Calculated properties

compound  space group  case  method  result  experiment
GaAl2N3  Pm  In substituting for Ga (site 1 of 2), 1 in 4  revPBE  calculated maximum gap around the Fermi energy 2.564 eV; calculated energy of the lowest unoccupied state relative to the highest occupied state 2.564 eV  GaAl2N3 (alloy, P63mc): band gap = 4.87 eV (film, optical transmittance and reflectance)
barium titanate  Pm-3m  Ti-site Sn, site fraction 1/8  PW91  calculated maximum gap around the Fermi energy 1.926 eV; calculated energy of the lowest unoccupied state relative to the highest occupied state 1.926 eV  undoped BaTiO3 (Pm-3m): band gap = 3.41 eV (thermal gap from high-temperature equilibrium conductivity (above 600 C), conductivity minimum vs PO2)
ordered Ga0.75Al0.25N  P3m1  ε_biaxial = +3%, strain plane (0001)  DFT-LDA  calculated maximum gap around the Fermi energy 1.964 eV; calculated energy of the lowest unoccupied state relative to the highest occupied state 1.964 eV  Ga0.75Al0.25N (alloy, P63mc): band gap = 3.95 eV (film, 106 nm, 300 K, spectroscopic ellipsometry)
lithium tantalate  Cmcm  neutral Li vacancy, supercell of 30 atoms  r²SCAN+rVV10  calculated maximum gap around the Fermi energy 4.076 eV; calculated energy of the lowest unoccupied state relative to the highest occupied state 0.000 eV  undoped LiTaO3 (R3c): band gap = 4.7 eV
alpha-Ga4GeO8  C2/m  neutral interstitial H, supercell of 26 atoms  GGA-PBE  calculated maximum gap around the Fermi energy 2.264 eV; calculated energy of the lowest unoccupied state relative to the highest occupied state 0.000 eV  -
ordered Cd0.5Zn0.5WO4  P2  -  HSE03  calculated maximum gap around the Fermi energy 3.933 eV; calculated energy of the lowest unoccupied state relative to the highest occupied state 3.933 eV  -
zincblende scandium nitride  -  neutral N vacancy, supercell of 32 atoms  HSE  calculated maximum gap around the Fermi energy 1.810 eV; calculated energy of the lowest unoccupied state relative to the highest occupied state 0.000 eV; cell spin magnetic moment 1 μB; maximum site-projected spin moment 0.045 μB  undoped ScN (Fm-3m): band gap = 0.9 eV
Mg16O15N  Im-3m  -  HSE  calculated maximum gap around the Fermi energy 4.488 eV; calculated energy of the lowest unoccupied state relative to the highest occupied state 0.927 eV; maximum site-projected spin moment 0.525 μB  -